DFT results

tetragonal Sr2H2BrI (space group P4mm) | DFT-LDA | volume 22.0 Å^3/atom
tetragonal Ir2HfTiY (space group I-4m2) | MS-B86bl | volume 20.3 Å^3/atom
tetragonal CaFr2Cl4 (space group I4/mmm) | PBE0 | computed E_gap 6.79 eV
tetragonal ordered Hf0.75Zr0.25GeSb (space group I4mm), pressure: 4 GPa | PET-OMat-S (machine-learned potential) | volume 20.3 Å^3/atom
orthorhombic PtNb (space group Pmma), uniaxially strained by +1.6% along [001] | DFT (PBEsol) | wavenumber of the lowest-lying optical phonon at the Brillouin zone centre (negative if imaginary) 93.04 1/cm
tetragonal Nb2ZrCN2 (space group I4mm) | PET-MAD-S 1.6 (machine-learned potential) | K0 242 GPa
orthorhombic Cd3STe2 (space group Imm2), under biaxial strain of -2% in the (001) plane | HSE06 hybrid DFT | volume 31.3 Å^3/atom
monoclinic ordered InAs0.25P0.25Sb0.5 (space group Cm), +3.6% [010]/[100] shear strain | optB88-vdW | energy difference ΔE with respect to the unstrained lattice 2.146 meV per atom | shearing stress (τ) 0.600 GPa
NbRuSi (space group P4/nmm) | DFT (PBEsol) | ΔEf -0.58 eV atom⁻¹
monoclinic Sb2OSSe (space group C2/m) | rev-vdW-DF2 (remark: doubtful: it includes the strain energy of another functional's geometry) | ΔEf -0.70 eV atom⁻¹
TiHfAu (space group P4/nmm) | HISS+SOC | computed E_gap 0.00 eV
tetragonal ordered AlP0.8As0.2 (space group I-4m2), uniaxially strained by -2.4% along [100] | PET-OMAD-S (machine-learned potential) | volume 20.7 Å^3/atom
tetragonal magnesium sulfide (space group P4_2/mnm) | DFT (PBEsol) | low-frequency dielectric constant 6.5; vs measured: MgS (rock salt, Fm-3m): static permittivity 11
tetragonal ordered Cd1.5Zn0.5In (space group P4/mmm) | WC+SOC | computed E_gap 0.00 eV
CsK3AuCl3 (space group Pm-3m) | DFT-LDA | volume 32.5 Å^3/atom
orthorhombic PdRb2F2Br2 (space group Pmm2) | r2SCAN meta-GGA | volume 27.7 Å^3/atom
rhombohedral B5P3AsSb (space group R3m) | r2SCAN meta-GGA | volume 13.3 Å^3/atom
MgScSi2 (space group P4/mmm) | HSE06 hybrid DFT | volume 17.0 Å^3/atom
hexagonal lanthanum oxide (space group P-3m1), uniaxially strained by +2% along [1-100] | vdW-DF-cx | volume 16.2 Å^3/atom; vs measured: unstrained La2O3 (Ia-3): volume 18.62 Å³/atom (diffraction)
tetragonal ordered YGa0.5Al0.5 (space group P4/mmm) | HSE12s | D(E) averaged from about 0.2 eV below to about 0.2 eV above EF 0.348 states/eV per atom | Fermi velocity averaged over the Fermi surface 5.695 10⁵ m/s | Hill-averaged shear modulus GH 39.34 GPa | modulus of elasticity (Hill average) 98.29 GPa | stiffness matrix element C11 92.32 GPa | stiffness matrix element C12 51.69 GPa
tetragonal AuNiRh4 (space group P4/mmm) | DFT (PBEsol) | D(E) averaged from about 0.2 eV below to about 0.2 eV above EF 1.654 states/eV per atom
TaCu2In (space group Fm-3m), +2% biaxial strain in the (110) plane | HSE06 hybrid DFT | D(E) averaged from about 0.2 eV below to about 0.2 eV above EF 0.369 states/eV per atom | Fermi velocity averaged over the Fermi surface 4.497 10⁵ m/s | energy difference ΔE with respect to the unstrained lattice 8.932 meV per atom | direction-averaged in-plane stress σip (positive for tension) 4.407 GPa
trigonal Sn3Cd3Se5Te (space group P3m1) | r2SCAN meta-GGA | ΔEf -0.42 eV atom⁻¹
trigonal SnTi2HfC4 (space group P3m1) | HISS+SOC | computed E_gap 1.64 eV